Computed values

| crystal | symmetry | measured | theory | result |
|---|---|---|---|---|
| MgZn$_2$Mo$_2$O$_9$ | No. 11 | - | r²SCAN | self-trapping energy for holes 0.51 eV; self-trapped hole level depth 1.26 eV |
| Nb$_5$Ge$_2$P | No. 140 | - | r²SCAN | formation energy from the elements -0.6 eV/atom |
| Ca$_3$MgSnTe$_5$ | No. 186 | - | r²SCAN+rVV10 | average volume per atom 31 Å3/atom |
| ThOTe | No. 129 | optical gap 1.45 eV (at an unstated temperature, by optical absorption, on a single crystal), density 9.72 g/cm³ (PbFCl type, X-ray density, X-ray diffraction) | HSE06 | theoretical lowest direct bandgap 1.42 eV; theoretical E$_g$^SOC 1.05 eV; theoretical density 8.50 g/cm^3; energy relative to competing phases -81 meV per atom |
| ScS$_2$ | No. 2 | - | HSE06 | theoretical energy band gap 2.5 eV |
| ZnGaPS | R3m | - | r²SCAN+rVV10 | formation energy from the elements -0.7 eV/atom |
| SrO$_2$ | No. 205 | - | r²SCAN | net magnetization 0.0 μB per atom |
| LiPtPb | F-43m | - | r²SCAN+rVV10 | K$_0$ 76 GPa |